Simulation summary

formula  space group  case  method  mean atomic volume [Å^3/atom]  expt.
BaZr3O6  P4/mmm  -  SevenNet-0 (machine-learned potential)  14.6  -
SrPbTi2O6  Pmm2, no. 25  at a pressure of 4 GPa  PET-MAD-S 1.6 (machine-learned potential)  11.9  -
KCuH2O2  C2  -  LDA  12.3  -
HfTi2O6  C2, no. 5  -  PBEsol  20.9  -
CoAl7  Pmmm, no. 47  (001) biaxial strain, ε = +0.5%  PBE  15.2  -
MgSnAs2  R3m, no. 160  -  SevenNet-0 (machine-learned potential)  28.9  -
Ti2Ru4PtAl3  R3m, no. 160  ε_[0001] = +3%, uniaxial  PET-OMat-S (machine-learned potential)  14.3  -
In4TeSeS2  P3m1, no. 156  -  PBE+D3(BJ)  29.2  -
Sb4Se3S3  Pmn21, no. 31  (010) biaxial strain, ε = -1.6%  PET-MAD-S 1.6+D3(BJ) (machine-learned potential)  25.9  -
ScBAlN3  P3m1  -  PBE  8.5  -
NiO  Fm-3m  -1% biaxial strain in the (110) plane  MACE-MPA-0 (machine-learned potential)  9.5  unstrained NiO (Fm-3m): volume 9.11 Å³/atom (diffraction)
CuNb  Pm-3m, no. 221  -  revPBE  15.5  -
SnO2  P63mc, no. 186  (0001) biaxial strain, ε = +4.5%  PBE+D3(BJ)  13.3  unstrained SnO2 (P42/mnm): volume 11.92 Å³/atom (diffraction)
BaSnO2Te  P4/mmm, no. 123  -  PBEsol  21.8  -
WHf2SnS8  C2/m  -  PET-OMAD-S (machine-learned potential)  21.9  -
MnP-type CrP  Pnma  -  r²SCAN  12.0  volume 12.47 Å³/atom (diffraction)